Compound & Symmetry & Case & observed & Method & Remark & Result \\
\hline
tetragonal calcium titanium trioxide & - & uniaxially strained by +1.5% along [110] & unstrained CaTiO3 (Pnma): band gap 3.3 eV (powder, diffuse reflectance) & WC & - & calculated electronic band gap 2.3 eV \\
ScAl2SiNO & R-3m & - & - & MACE-MPA-0 (machine-learned potential) & doubtful: it relaxed to a cell whose proportions differ from the given one's by over 8% & single-crystal elastic constant C44 61.95 GPa; Poisson's ratio ν$_{H}$ in the Hill approximation 0.318; longitudinal wave velocity of the polycrystalline aggregate 7.242 km s⁻¹; polycrystalline shear wave velocity 3.740 km s⁻¹; elastic Debye temperature θ$_{D}$ 518.5 K \\
In2BSbAs2 & Imm2 & - & - & PET-MAD-S 1.6 (machine-learned potential) & - & volume per atom 25 Å³/atom \\
In$_{4}$ZnP$_{4}$Se & R3m, #160 & (0001) in-plane biaxial strain of +2.4% & - & hybrid DFT (HSE06) & doubtful: the k-mesh, or the interpolation on it, may be too coarse & calculated lowest direct band-gap energy E$_{dir}$ 1.175 eV \\
Ag$_{2}$S$_{3}$ & R$\bar{3}$m, #166 & - & - & r2SCAN+D3(BJ) & - & volume per atom 18 Å³/atom \\
BaAl2Ga2O7 & P63/m & - & - & optB88-vdW & - & calculated electronic band gap 4.0 eV \\
ZrCu$_{2}$Tl$_{2}$Se$_{4}$ & C2/m, #12 & - & - & DFT (r2SCAN) & - & crystal density 7.360 g/cm³; average distance from each atom to its closest neighbor 2.643 Å; a 14.38 Å; length of lattice vector b 3.923 Å; lattice constant c 7.962 Å; interaxial angle β in the conventional cell 108.7 ° \\
SnC9Si2 & P-4m2 & +2.4% uniaxial strain along [110] & - & PET-MAD-S 1.6 (machine-learned potential) & - & volume per atom 9 Å³/atom \\
CaNaP & F$\bar{4}$3m, #216 & - & - & DFT (PBEsol) & - & volume per atom 25 Å³/atom \\
Au3BiSe4 & C2/m & - & - & DFT-LDA & - & density of states within about 0.2 eV of the Fermi energy 0.276 states/eV per atom \\
MnGe$_{2}$ & P4/mmm, #123 & magnetic moments reversed on every other (110) plane & - & TM & doubtful: it includes the strain energy of another functional's geometry & E − E$_{FM}$ (FM-initialized reference) 100.0 meV per Mn atom \\
V$_{2}$Hf$_{3}$Se$_{9}$Te & P3m1, #156 & - & - & r2SCAN+rVV10 & - & density of states within about 0.4 eV of the Fermi energy 0.324 states/eV per atom; electron spin polarization in an energy window around E$_{F}$ 69.10 %; largest atomic spin magnetic moment 1.484 Bohr magnetons \\